First-principles data

Q: What does SevenNet-l3i5 (machine-learned potential) give for the Pt-Li compound PtLi (Pmmn)?
A: The volume is 14.7 Å³ per atom.
Experimentally, PtLi (P-6m2) has a volume of 13.62 Å³/atom (diffraction).

Task: estimate the MACE-MPA-0 (machine-learned potential) result for YLa3O6 (yttrium lanthanum oxide) (R-3).
Answer: volume 18.0 Å³ per atom

Q: What does PET-MAD-S 1.6 (machine-learned potential) give for Ga4Al3As7 (R3)?
A: The volume is 22.9 Å³ per atom.

Task: estimate the SG4 result for cubic SrSnO3 (+1.5% biaxial strain in the (111) plane).
Answer: volume 13.7 Å³ per atom
In the lab, unstrained SrSnO3 (Pnma) shows a volume of 13.07 Å³/atom (diffraction).

Q: What does PBEsol give for Cu4AlGa2BS8 (C2) (-1.5% biaxial strain in the (001) plane)?
A: The volume is 16.7 Å³ per atom.

Q: What does LDA give for TiPdSi2 (titanium palladium silicide) (P4/mmm) (+2% biaxial strain in the (001) plane)?
A: The volume is 13.8 Å³ per atom.

Q: What does r2SCAN give for Ga2InPAs2 (P3m1) (+3% biaxial strain in the (0001) plane)?
A: The volume is 24.8 Å³ per atom.

Q: What does EAM (force field) give for Mg2Al (Cmcm)?
A: The volume is 21.7 Å³ per atom.

Q: What does PBEsol give for antifluorite Li2S (Fm-3m)?
A: The volume is 15.1 Å³ per atom.
When it is measured, the volume is 15.62 Å³/atom (diffraction).

Q: What does SevenNet-0 (machine-learned potential) give for ilmenite-type NiTiO3 (at 8 GPa)?
A: The volume is 9.8 Å³ per atom.
In experiments on NiTiO3 (R-3) at ambient pressure, the volume is 10.11 Å³/atom (diffraction).

Q: What does HSE06 give for Sr4Bi2S (strontium bismuth sulfide) (I4/mmm)?
A: The volume is 37.9 Å³ per atom.

Task: estimate the HSE03 result for Mo3GaC2 (P63/mmc).
Answer: volume 12.2 Å³ per atom

Q: What does PET-OMat-S (machine-learned potential) give for Cu4NiSi2S7 (C2)?
A: The volume is 17.6 Å³ per atom.
Measurements on it find a volume of 17.69 Å³/atom (diffraction).

Q: What does HSE06 give for In6TaVO8 (Pmm2) (-0.8% biaxial strain in the (001) plane)?
A: The volume is 19.8 Å³ per atom.

Task: estimate the PBEsol result for RaCrF6 (radium chromium fluoride) (R-3m).
Answer: volume 14.4 Å³ per atom

Task: estimate the PET-OMat-S (machine-learned potential) result for Tl2WBr6 (thallium tungsten bromide) (Fm-3m).
Answer: volume 33.1 Å³ per atom

Task: estimate the MACE-MPA-0 (machine-learned potential) result for Sc3HfCo4 (Pmmm) (+0.75% biaxial strain in the (001) plane).
Answer: volume 15.5 Å³ per atom

Task: estimate the PBEsol result for PtPd6Cd (P4/mmm).
Answer: volume 15.1 Å³ per atom

Task: estimate the r2SCAN result for chalcopyrite AgInSe2 (-0.5% biaxial strain in the (110) plane).
Answer: volume 27.9 Å³ per atom
In the lab, unstrained AgInSe2 (I-42d) shows a volume of 27.27 Å³/atom (diffraction).

Q: What does HSE06 give for LaInGeN2O2 (P3m1)?
A: The volume is 16.2 Å³ per atom.

Q: What does PET-OMAD-S (machine-learned potential) give for Ag3P11 (silver phosphide) (Cm) (at 4.5 GPa)?
A: The volume is 18.5 Å³ per atom.
In experiments on Ag3P11 (Cm) at ambient pressure, the volume is 20.31 Å³/atom (diffraction).

Q: What does MS-PBEl give for BaCa3Se4 (barium calcium selenide) (Cmmm)?
A: The volume is 29.7 Å³ per atom.

Q: What does r2SCAN give for tetragonal YNbO4 (I41/a) (at 1.5 GPa)?
A: The volume is 12.2 Å³ per atom.
Measurements on YNbO4 (C2/c) at ambient pressure find a volume of 12.22 Å³/atom (diffraction).

Q: What does rev-vdW-DF2 give for NbSn2SSe5 (P3m1)?
A: The volume is 24.1 Å³ per atom.